Formula & Symmetry & System & Functional & Result & measured \\
\hline
Ta$_4$MoC$_5$ & I4/m, No. 87 & - & r2SCAN & average volume per atom 11.0 Å³ per atom & - \\
Zn$_2$AsN$_3$ & Cmc2$_1$, No. 36 & - & r2SCAN & m$_e$* 0.21 mₑ & - \\
Li$_2$PdAl & F$\bar{4}$3m, No. 216 & - & r2SCAN & phonon-limited resistivity at room temperature along the most conductive direction (r2SCAN) 7.62 μΩ-cm; ratio of the largest to the smallest principal resistivity calculated with r2SCAN 1; electrical resistivity due to phonon scattering at 77 K, calculated with Ziman's formula and the r2SCAN functional 1.05 μΩ-cm; temperature coefficient of the phonon-limited resistivity at room temperature 0.39 % per K; electron transport lifetime τ$_{tr}$ at room temperature (Drude model, r2SCAN) 11.0 fs; unscreened plasma frequency ω$_p$ from the r²SCAN functional 7.62 eV & - \\
cobalt diphosphide & Pa$\bar{3}$, No. 205 & - & r2SCAN & formation enthalpy -0.27 eV atom⁻¹ & - \\
Ba$_2$CaCl$_6$ & P$\bar{6}$2m, No. 189 & - & r2SCAN+rVV10 & density 3.71 g/cm³; energy relative to competing phases 15 meV/atom; cohesive energy 4.56 eV atom⁻¹ & - \\
MoTe$_2$O$_7$ & Pmn2$_1$, No. 31 & - & r2SCAN+D4 & frequency of the lowest Γ-point optical mode 32 cm⁻¹; highest zone-centre vibrational frequency including the LO shift 946 cm⁻¹; smallest principal static dielectric constant 15.81 & - \\
cadmium orthosilicate & Fddd, No. 70 & - & HSE06 & calculated minimum direct band gap 3.32 eV; density 5.97 g/cm³; energy relative to competing phases 8 meV/atom & - \\
Rb2K2BeAs2 & R-3m & - & r2SCAN & formation enthalpy -0.54 eV atom⁻¹ & - \\
Tl$_3$InCl$_4$ & R$\bar{3}$m, No. 166 & - & r2SCAN, of the electrons alone & birefringence 0.003; refraction index 2.340 & - \\
sodium trifluoroberyllate & Cc, No. 9 & - & r2SCAN+rVV10 & ε(0) 3.7 & - \\
V-phase Sc$_2$AlSi$_2$ & - & - & PBEsol, quasi-harmonic to first order & direction-averaged linear CTE at room temperature from PBEsol 10.5 ×10⁻⁶ K⁻¹; linear thermal expansivity α averaged from 300 K to 1000 K using the PBEsol functional 11.6 ×10⁻⁶ K⁻¹; mode-averaged Grüneisen parameter at room temperature calculated with the PBEsol functional 1.55 & - \\
PbNb$_2$CF$_2$ & P$\bar{3}$m1, No. 164 & - & r2SCAN+rVV10 & hyperbolic window width ΔE 1.07 eV; C* (CIE L*C*h) 6; CIE L* 82; CIELAB red–green component 2; CIELAB yellow-blue coordinate b* 5; lowest of the three principal plasma energies 0.20 eV & - \\
La3Sb & Pm-3n & - & r2SCAN+rVV10 & magnetic moment per atom 0.00 μ_B/atom & - \\
YCuOTe & P4/nmm, No. 129 & element: Cu & PET-OMAD, harmonic (on a structure that the potential relaxed and DFT didn't) & frequency of the softest zone-centre optic mode with a machine-learning interatomic potential (negative when imaginary) 56 cm⁻¹; ML-potential frequency of the top Gamma-point phonon excluding the LO shift 482 cm⁻¹; lowest cell-doubling zone-boundary phonon frequency (MLIP, imaginary modes shown as negative) -34 cm⁻¹; imaginary soft-mode frequency from an ML potential (most negative value, 0 if none) -34 cm⁻¹; highest phonon frequency from a machine-learned interatomic potential 550 cm⁻¹ & - \\
Ba4AlSi3 & Pmc21 & - & r2SCAN, from the Fermi surface & ⟨ħω_p⟩ 1.38 eV & - \\
NaIO2F2 & Cmcm & - & r2SCAN & formation enthalpy -1.51 eV atom⁻¹ & formation enthalpy = -848.7 kJ/mol (298 K, solution calorimetry) \\
La$_3$YI$_2$O$_{12}$Cl$_2$ & P1, No. 1 & - & r2SCAN & calculated bandgap 3.34 eV & - \\
Sr$_2$InGe & Amm2, No. 38 & - & r2SCAN+rVV10 & density 4.71 g/cm³; energy relative to competing phases 9 meV/atom; cohesive energy 3.31 eV atom⁻¹; total DOS at the Fermi energy 0.28 per eV per atom & - \\
Zr3Nb4Zn & P4/mmm & - & linear response in PBEsol & λ 0.93 & - \\
Rb2ThO3 & C2/m & temperature: 300 & r2SCAN & fractional four-phonon contribution to the inverse lifetime of heat-carrying phonons at room temperature from Boltzmann transport theory at the r2SCAN level 21 %; mean free path above which phonons carry half of the heat at room temperature (Boltzmann transport, r²SCAN) 4.2 nm & - \\
LiHgAs$_2$O$_6$ & R$\bar{3}$, No. 148 & - & r2SCAN+rVV10 & formation enthalpy -1.43 eV atom⁻¹ & - \\
ZrNiIr$_2$ & P4/mmm, No. 123 & - & PBEsol & intrinsic resistivity at 300 K 12.3 μΩ-cm & - \\
GaIBr$_4$Cl$_4$ & P1, No. 1 & - & r2SCAN & principal EFG component V$_{zz}$ at I 201.41 10²¹ V/m²; asymmetry parameter of the electric field gradient at the iodine site 0.01; ¹²⁷I NQR frequency ν$_2$ (±3/2 ↔ ±5/2) 1005.2 MHz & - \\
AcPtH$_2$ & R$\bar{3}$m, No. 166 & - & r2SCAN & calculated bandgap 0.00 eV & - \\